First-principles data

BeZnS2 in Pmc21 by HSE06 -> average volume per atom 16.9 Å^3/atom
Mg2NbPd3 in P4/mmm by N12 -> bulk elastic modulus 125 GPa
orthorhombic CuIr2Y2 in Immm by r2SCAN+SOC -> D(E) averaged from about 0.2 eV below to about 0.2 eV above E_F 0.601 states/eV per atom
Ba2HfO4 in I4/mmm by r2SCAN -> average volume per atom 16.7 Å^3/atom
tetragonal Al3FeMn2 in P4/mmm by optB86b-vdW -> D(E) averaged from about 0.2 eV below to about 0.2 eV above E_F 0.731 states/eV per atom, electron spin polarization in an energy window around E_F -44.27 %, maximum atom-resolved spin moment 2.004 Bohr magnetons
monoclinic YAcNa2Te3S in Pm by r2SCAN -> ρ 4.912 g/cm3, average nearest-neighbor distance 3.015 Å, a-axis lattice constant 7.794 Å, length of lattice vector b 4.496 Å, c-axis lattice parameter 7.809 Å, cell angle beta (conventional cell) 106.3 °
SiGe in P-6m2, -0.5% biaxial strain in the (0001) plane by HSE06 -> average volume per atom 21.1 Å^3/atom
orthorhombic ordered Ta0.5Nb0.5Bi in Pmm2, (010) biaxial strain, ε = -2% by PBEsol (remark: doubtful: it relaxed to a cell whose proportions differ from the given one's by over 8%) -> minimum optical phonon frequency ω_min at the Γ point (imaginary modes negative) 40.18 cm⁻¹
monoclinic W2NbVC2 in Pm by PBEsol -> bulk elastic modulus 281 GPa
tetragonal CsN3 in P4/mmm by PBEsol -> static dielectric constant 6.9
orthorhombic NbAlO4 in Cmmm by RPA@r2SCAN -> formation energy per atom -2.98 eV/atom
hexagonal GaTe by LDA -> D(E) averaged from about 0.2 eV below to about 0.2 eV above E_F 0.016 states/eV per atom
rhombohedral Zn3Pb2S3Se2 in R3m by r2SCAN+rVV10+SOC -> formation energy per atom -0.65 eV/atom
Hf3InB in Pm-3m by PBEsol -> average volume per atom 18.9 Å^3/atom
TiV4Mo3 in P4/mmm by PBEsol -> minimum optical phonon frequency ω_min at the Γ point (imaginary modes negative) 136.6 cm⁻¹
hexagonal PdYP in P6_3/mmc, (0001) in-plane biaxial strain of +3%, no out-of-plane cell relaxation by r2SCAN (remark: doubtful: the average over energy may be far from the value at the Fermi level itself, and can even change the other way) -> D(E) averaged from about 0.2 eV below to about 0.2 eV above E_F 0.308 states/eV per atom
Ca4Si2Se7S in Pm, +1.6% biaxial strain in the (100) plane by r2SCAN (remark: without LO-TO splitting) -> highest optical phonon frequency at Γ 477 cm⁻¹
tetragonal Ca2SrNAs in P4/mmm by r2SCAN -> hole effective mass (harmonic mean over directions) 0.232 m0
Mg2NiCu3 in R-3m by SevenNet-0 (machine-learned potential) -> bulk elastic modulus 105 GPa
ZnAt2 in P-3m1 by PET-MAD-S 1.6+D3(BJ) (machine-learned potential) -> average volume per atom 33.3 Å^3/atom
C40 CrSi2 in P6222, -2% biaxial strain in the (0001) plane by DD-r2SCANH -> theoretical E_g 0.89 eV [observed: unstrained CrSi2 (P6222): band gap 0.36 eV (single crystal, indirect, optical)]
trigonal VZrHf2N4 in P3m1 by r2SCAN+SOC -> average volume per atom 11.0 Å^3/atom
orthorhombic CuPt2Ge in Cmmm by PBEsol -> bulk elastic modulus 206 GPa
tetragonal AuNiTi4 in P4/mmm by r2SCAN+rVV10 -> average volume per atom 15.6 Å^3/atom
tetragonal Zn2Au3Ta in P4/mmm by HSEsol -> average volume per atom 15.9 Å^3/atom
rhombohedral In4CdP4Se in R3m, +3.6% shear, axes [1-100] and [11-20] by r2SCAN -> strain energy per atom 3.585 meV atom⁻¹, τ_shear 1.212 GPa
YC2 in P6/mmm by LDA -> average volume per atom 9.4 Å^3/atom [observed: YC2 (I4/mmm): volume 13.95 Å³/atom (diffraction)]
hexagonal ordered CsAgSe0.5Te0.5 in P-6m2 by HISS -> electron effective mass 0.17 m0
tetragonal FeKI4 in P-4 by r2SCAN50 -> magnetic moment per atom 0.00 μ_B/atom
gamma-GaSe by rVV10 -> average volume per atom 25.6 Å^3/atom [observed: GaSe (P63/mmc): volume 24.24 Å³/atom (diffraction)]
InAl7N5As3 in Pm by HSEsol (remark: doubtful: the gap is so narrow that the bands may be inverted) -> electron effective mass 0.25 m0
hexagonal TeO3 in P6_322 by HSE06 -> theoretical E_g 1.84 eV [observed: TeO3 (VF3-type rhombohedral (phase I, beta-TeO3), R-3c): band gap 3.25 eV (powder)]